Simulation summary

With DFT (PBE), we obtain for 3C-carborundum in F-43m (at 4 GPa) (remark: without LO-TO splitting) a highest optical phonon frequency at Γ of 791 cm-1. In the lab, SiC (3C (zinc blende), F-43m) at ambient pressure shows a highest zone-centre phonon of 797.5 cm⁻¹ (292 K, FTIR reflectance). With DFT-LDA, we obtain for cubic elemental tantalum in Im-3m a N(E) within ~0.4 eV of EF of 1.249 states/eV per atom.